Computed values

According to MS1, the Sc-Ti-Re compound ScTiRe4 in F-43m, No. 216 (fixed ScTiMn4 cell) has a density of states within about 0.2 eV of the Fermi level of 0.768 states/eV per atom.
According to DFT (r2SCAN), the tin lead oxide Sn3PbO6 in R3, No. 146 has a static dielectric constant of 9.4.
At the hybrid DFT (HSE06) level, the potassium lithium platinum oxide K2Li2PtO4 in C2/m, No. 12 shows a computed band gap of 3.05 eV.
According to hybrid DFT (HSE06), the magnesium vanadium germanide MgVGe in P4/nmm, No. 129 has a density of states within about 0.2 eV of the Fermi level of 0.370 states/eV per atom.
According to revTPSS, Rb2ScGaBr6 in R-3 has a computed band gap of 2.61 eV.
According to rVV10, Ba2GeI6 in R-3m has an electron effective mass of 0.43 electron masses.
At the PBEsol+D3(BJ) level, the calcium tin antimonide CaSn2Sb in P4/mmm, No. 123 (remark: doubtful) shows a mean Fermi velocity of 6.879 10⁵ m/s.
According to SCAN0, ordered ZnSn0.5Si0.5Sb0.5P1.5 in P1, No. 1 has a computed smallest direct gap of 2.233 eV.
According to DFT (LDA), LiCu2VSeS3 in Cm, No. 8 (remark: doubtful) has a static dielectric constant of 7.0.
At the BLYP level, ordered Sr0.5Ca0.5Br in R-3m, No. 166 (-1.5% strain applied along the [1-100] axis) shows a density of states within about 0.2 eV of the Fermi level of 0.526 states/eV per atom, a mean Fermi velocity of 3.296 10⁵ m/s, an energy relative to the unstrained cell of 0.534 meV/atom and a uniaxial stress, positive in tension of -0.241 GPa.
According to hybrid DFT (HSE06), GaSbTeO6 in P312 has a volume of 15.6 Å³ per atom.
According to hybrid DFT (HSE06), the Hf-Ni-Ga compound Hf6NiGa2 in P-62m, No. 189 has a formation energy of -0.41 eV per atom.
At the MGGAC level, MgHgO2 in R-3m shows an electron effective mass of 0.46 electron masses.
At the DFT-PBEsol level, HgGeO3 in R-3c shows a formation energy of -1.09 eV per atom.
According to hybrid DFT (HSE06), Cu2HgSnTe4 in I-42m has a computed smallest direct gap of 0.366 eV.
At the hybrid DFT (HSE06) level, the strontium indium bismuth oxide Sr2InBiO6 in C2/m, No. 12 shows an electron effective mass of 0.35 electron masses.
Experimentally, HfO2 (P21/c) has a volume of 11.53 Å³/atom (diffraction). According to PET-OMAD-S (machine-learned potential), rutile hafnia has a volume of 12.4 Å³ per atom.
At the PET-OMat-S (machine-learned potential) level, Nb2TiSiC4 in P3m1, No. 156 shows an elastic constant C44 of 48.36 GPa, a Poisson's ratio (Hill average) of 0.350, a longitudinal speed of sound in a polycrystal of 7.175 km/s, a transverse speed of sound in a polycrystal of 3.446 km/s and an elastic Debye temperature of 488.4 K.
According to TPSS, ThSiSe in I4/mmm, No. 139 has a density of states within about 0.4 eV of the Fermi level of 0.209 states/eV per atom.
At the DFT-PBEsol level, Cs3BrCl2 in Cmcm, No. 63 shows a longitudinal speed of sound in a polycrystal of 2.436 km/s, a transverse speed of sound in a polycrystal of 1.273 km/s and an elastic Debye temperature of 121.3 K.
At the DFT-PBEsol level, VPd2 in Cmcm (on the lattice of VCu2) shows a mean distance to the nearest neighbour of 2.517 Å and a mean distance from the Pd site to its 12 nearest neighbours of 2.565 Å.
According to DFT (r2SCAN), ordered In0.75Al0.25Sb0.25P0.75 in Pmm2, No. 25 (remark: without LO-TO splitting) has a highest zone-center phonon of 391 cm⁻¹.
According to OFR2, ZrZnSi in P-6m2 has a volume of 16.3 Å³ per atom.
At the DFT-PBEsol level, the indium scandium oxide In3ScO6 in R-3, No. 148 (fixed Y3ScO6 cell) shows a lowest optical phonon at the zone centre (negative if imaginary) of 87.32 cm⁻¹, a mean electronic relative permittivity of 5.160, a long-wavelength refractive index (mean over directions) of 2.272 and a birefringence (extraordinary less ordinary index) of -0.059.
At the DFT (LDA) level, the zinc silicide Zn2Si in P-3m1, No. 164 (fixed Zn2Ga cell) shows a density of states within about 0.2 eV of the Fermi level of 0.317 states/eV per atom and a mean Fermi velocity of 11.82 10⁵ m/s.
In the lab, unstrained Si3N4 (P31c) shows a volume of 10.49 Å³/atom (diffraction). According to DFT-PBEsol, α-Si3N4 in P31c (+4.5% biaxial strain in the (11-20) plane) has a volume of 11.2 Å³ per atom.
According to DFT (r2SCAN), Cu2SiSe3 in Imm2 has a computed band gap of 0.00 eV.
At the DFT (LDA) level, BiSAt in P21/m, No. 11 shows an electron effective mass of 0.21 electron masses.
According to PBEsol+SOC, Fe5SiAs in P4/mmm, No. 123 ((001) biaxial strain, ε = -3%) has a density of states within about 0.2 eV of the Fermi level of 1.066 states/eV per atom, a largest spin moment on one atom of 2.023 μB and a largest orbital moment on one atom, in size of 0.056 μB.
At the r2SCAN+D3(BJ) level, the hafnium zirconium tin selenide HfZrSnSe6 in P312, No. 149 ((0001) biaxial strain, ε = -0.5%) shows a computed band gap of 0.24 eV.
At the HISS level, ordered MgSe0.4Te0.6 in I-4m2, No. 119 shows an electron effective mass of 0.22 electron masses.
According to hybrid DFT (HSE06), the Ta-Zr-Mn compound TaZr2Mn in Immm, No. 71 (fixed TaNb2Mn cell) has a lowest optical phonon at the zone centre (negative if imaginary) of 100.9 cm⁻¹.